DFT results

Within SCAN, a neutral Sn-on-Ge antisite in SnGeO4 (I-4m2) (30-atom cell) is found to have a computed widest gap in the density of states around EF of 1.664 eV and a computed electronic gap between occupied and empty levels of 1.664 eV.

rhombohedral Ti2Si3C5 (R3m) was studied in DFT-HSE06, where its computed widest gap in the density of states around EF equals 1.703 eV and its computed electronic gap between occupied and empty levels equals 1.703 eV.

Experimentally, undoped Si3N4 (P31c) has an optical gap of 5.6 eV (powder, diffuse reflectance edge). S substituting for N (site 3 of 4) in alpha-Si3N4 (P31c) (1 in 16) was studied in HSE06@PBE, where its computed widest gap in the density of states around EF equals 2.815 eV, its computed electronic gap between occupied and empty levels equals 1.451 eV, its net spin magnetic moment per cell equals 1 μB and its largest local spin magnetic moment μ_spin equals 0.187 μB.

Experiment gives undoped Al2S3 (P61) a band gap of 4.1 eV. The neutral point defect F_i in rhombohedral Al2S3 (R-3c) (30 atoms/cell) was studied in MS2, where its computed widest gap in the density of states around EF equals 2.573 eV and its computed electronic gap between occupied and empty levels equals 0.000 eV.